According to r2SCAN+rVV10, tetragonal SiS₂ has a mean atomic volume of 22 Å^3/atom. Measurements on it find a volume of 21.34 Å³/atom (diffraction).
At the r2SCAN level, Ni3Si4 (space group R-3m) shows a mean atomic volume of 13 Å^3/atom.
According to PBEsol, Hf₃SiC (space group Cmcm) has a mean atomic volume of 16 Å^3/atom.
At the r2SCAN level, Pd₂Al₅ (space group C2/c) shows a mean atomic volume of 16 Å^3/atom.
According to HSE06, Ga₂Al₄O₉ (space group C2/m) has a mean atomic volume of 10 Å^3/atom.
According to r2SCAN, YTa2N4 (space group Pnma) has a mean atomic volume of 12 Å^3/atom.
According to r2SCAN, La2(SO4)3 (space group R-3c) has a mean atomic volume of 20 Å^3/atom.
According to r2SCAN, Zr5C3N2 (space group R-3m) has a mean atomic volume of 13 Å^3/atom.
At the r2SCANh level, AgCu₁₅Mo₈O₃₂ (space group C2) shows a mean atomic volume of 14 Å^3/atom.
At the r2SCAN+rVV10 level, KEuAsSe₃ (space group P2₁/c) shows a mean atomic volume of 28 Å^3/atom.
According to r2SCAN, Ba3SrO4 (space group Pm-3m) has a mean atomic volume of 20 Å^3/atom.
According to r2SCAN, argyrodite Ag₇PS₆ has a mean atomic volume of 20 Å^3/atom.
According to HSE06, CaTi₃O₇ (space group Pnma) has a mean atomic volume of 14 Å^3/atom.
At the r2SCAN level, MgNi2Si2 (space group Cmcm) shows a mean atomic volume of 14 Å^3/atom.
According to PBEsol, Ti₅Si₂Sb (space group I4/mcm) has a mean atomic volume of 16 Å^3/atom.
At the r2SCAN level, BaLaMgRuO₆ (space group I4̄) shows a mean atomic volume of 13 Å^3/atom.
At the HSEsol level, PbMg8Cd23Se32 (space group P-42m) shows a mean atomic volume of 28 Å^3/atom.
At the HSE06 level, PrTaO4 (space group P21/c) shows a mean atomic volume of 13 Å^3/atom.
At the r2SCAN level, ZrSn₂O₆ (space group P3̄1m) shows a mean atomic volume of 12 Å^3/atom.
According to HSE06, spinel CdIn2O4 (space group Fd-3m) has a mean atomic volume of 14 Å^3/atom. Experimentally, it has a volume of 13.75 Å³/atom (diffraction).
At the HSEsol level, MgCd₁₆Zn₇Se₁₆S₈ (space group Pm) shows a mean atomic volume of 25 Å^3/atom.
According to HSEsol, Lu12Y11AgO24(O2)12 (space group Cm) has a mean atomic volume of 12 Å^3/atom.
According to r2SCAN, AlGe (space group Pnnm) has a mean atomic volume of 21 Å^3/atom.
At the r2SCAN+U level, Mg₄FeO₅ (space group C2/m) shows a mean atomic volume of 10 Å^3/atom.